Calculated properties

Crystal & Space group & Theory & Remark & Result & measured \\
\hline
tetragonal TlSe & I4/mcm & PBE0 & - & calculated least direct gap 1.89 eV & smallest direct gap = 1.05 eV (along c, polarised optical measurement) \\
half-Heusler MnIrSn & - & PBEsol & - & energy of formation 0.0 eV/atom & - \\
L12 ZrRh$_{3}$ & Pm$\bar{3}$m, #221 & r2SCAN+rVV10 & - & bulk modulus 238 GPa & - \\
GdIn$_{3}$ intermetallic & Pm$\bar{3}$m, #221 & r2SCAN+D3 & - & spin moment of Gd 7.22 μB & - \\
Ba4Ga4SnSe12 & P-421c & PBEsol & - & lattice constant a 13.631 Å; lattice constant c 6.411 Å & a = 13.607, c = 6.51 Å (tetragonal) \\
CuAu-type NbIr & - & vdW-DF3-opt2 & - & bulk modulus 273 GPa & bulk modulus = 301 GPa (CuAu type) \\
szomolnokite (FeSO$_{4}$·H$_{2}$O) & C2/c, #15 & r2SCAN+D3 & D3 may have made this false; in its own antiferromagnetic order & net moment 0.0 μB/atom & - \\
Hg$_{7}$InS$_{6}$Cl$_{5}$ & P$\bar{1}$, #2 & r2SCAN, corrected for spin-orbit coupling & - & energy of formation -0.6 eV/atom & - \\